First-principles data

Formula; Symmetry; Case; Method; Result
SmCu₄Be; P-6m2, No. 187; -; r²SCAN; "calculated density 7.99 g/cm^3; E_hull (compound itself excluded from the hull) 42 meV/atom; density of states at the Fermi level 0.62 per eV per atom"
KCaAs; P4/nmm, No. 129; (001) face; r2SCAN+rVV10; surface energy γ 0.31 J/m²
monocalcium aluminate (CaAl₂O₄); P2₁/m, No. 11; -; a hybrid's calculation of manganese's light (HSE06 ΔSCF on r2SCAN+U's structure, scaled to measurement); Mn²⁺ photoluminescence (PL) energy 1.813 eV
ZrTiMo; P4/nmm, No. 129; -; r²SCAN; calculated band-gap energy 0.00 eV